According to PBE0@PBE, monoclinic lithium bismuthate (LiBiO$_{3}$) (C2/m) has a calculated direct gap E$_{g}$,dir of 3.173 eV. Measurements on LiBiO3 (Pccn) find an optical gap of 1.8 eV (diffuse reflectance).
According to LDA, orthorhombic In$_{2}$AlGaSb$_{3}$As (Amm2) (remark: without LO-TO splitting) has a highest Γ-point phonon frequency of 306 1/cm.
According to PBE, cubic NbCo$_{2}$ (Fd$\bar{3}$m) has a D(E) averaged from about 0.2 eV below to about 0.2 eV above E$_{F}$ of 1.564 states/eV per atom.
According to PBEsol, 3C-silicon carbide has a V/N of 10 Å³ per atom. Experiment gives it a volume of 10.35 Å³/atom (diffraction).
According to PBE, rhombohedral MoFe (R$\bar{3}$m) (remark: not the ground state) has a calculated band gap E$_{g}$ of 0.0 eV.
At the PBE level, tetragonal PbZrSe$_{3}$ (P4mm) shows a calculated direct gap E$_{g}$,dir of 1.225 eV.
According to PET-MAD-S 1.6 (machine-learned potential), monoclinic Ta$_{3}$VSe$_{10}$ (Cm) (remark: without LO-TO splitting) has a highest Γ-point phonon frequency of 293 1/cm.
At the PBEsol level, tetragonal CoNiZnSn (P4mm) ((001) biaxial strain, ε = -2.4%) shows a magnetic moment of 0.2 μB per atom.
At the PBEsol level, titanium dioxide-II (+0.8% [001] uniaxial strain) (remark: doubtful) shows an electron effective mass m* of 1.90 m0. Experiment gives unstrained TiO2 (anatase, I41/amd) an electron mass of 1 m_e (smallest effective mass, slightly oxygen-deficient).
At the GW (G0W0 from PBE) level, monoclinic SnSi$_{3}$O$_{8}$ (C2/m) shows a calculated direct gap E$_{g}$,dir of 5.317 eV.
According to LDA, orthorhombic GeSi$_{3}$C$_{4}$ (Pmm2) ((001) biaxial strain, ε = -1%) has a calculated band gap E$_{g}$ of 0.0 eV.
At the SevenNet-0 (machine-learned potential) level, Cd3SeTe2 (I-4m2) shows an E$_{form}$ of -0.5 eV per atom.
According to LDA, monoclinic NaLiAs$_{2}$Se$_{4}$ (Cm) has a hole effective mass (harmonic mean over directions) of 0.442 m0.
At the HSE03 level, monoclinic TiPdTe$_{4}$ (P2/m) (constrained to the TiFeTe$_{4}$ lattice) shows a calculated band gap E$_{g}$ of 0.0 eV.
At the HSEsol level, an atomically thin sheet of tungsten dioxide (WO$_{2}$) shows an E$_{vac}$ − E$_{CBM}$ of 5.0 eV.
According to PBEsol, Zr3Nb2O10 (C2/m) (-1.6% uniaxial strain along [100]) (remark: doubtful: the average over energy may be far from the value at the Fermi level itself, and can even change the other way) has a D(E) averaged from about 0.4 eV below to about 0.4 eV above E$_{F}$ of 0.484 states/eV per atom.